We ran HSE06 on Fe7Sn7F34 [C2/m] (remark: not the ground state) and found that its formation energy is -2.46 eV per atom.

We ran r²SCAN+rVV10 on SnPb4Se4Te [R3m] and found that its formation energy is -0.59 eV per atom.

When RbK4AgAs2 [R-3m] is calculated with AM05 (remark: doubtful: it includes the strain energy of another functional's geometry), the formation energy is -0.39 eV per atom.

When TaPtSe2Te2 [P-3m1] is calculated with r²SCAN+rVV10, the formation energy is -0.41 eV per atom.

When CdGe2O5 [P-1] is calculated with BLYP+D3(BJ) (remark: doubtful: it includes the strain energy of another functional's geometry), the formation energy is -1.50 eV per atom.

We ran r2SCAN on Ba2HFBr2 [P-4m2] and found that its formation energy is -2.62 eV per atom.

When Ru5Al2In [Cmmm] is calculated with PBEsol, the formation energy is -0.12 eV per atom.

When BaSr3O3 [Imm2] is calculated with PBEsol, the formation energy is -2.22 eV per atom.

We ran RPA@r²SCAN on Pb2H3Br [P-3m1] and found that its formation energy is 0.09 eV per atom.

Experimentally, NbNi3 (Pmmn) has a formation enthalpy of -127.2 kJ/mol, or -0.3296 eV/atom (powder, calorimetry). We ran SevenNet-0 (machine-learned potential) on NbNi3 [R-3m] and found that its formation energy is -0.30 eV per atom.

When NbRuCo2 [Amm2] is calculated with r²SCAN-L (remark: doubtful: it includes the strain energy of another functional's geometry), the formation energy is -0.08 eV per atom.

We ran r2SCAN on Au2SO3 [P21/c] (remark: doubtful) and found that its formation energy is -0.65 eV per atom.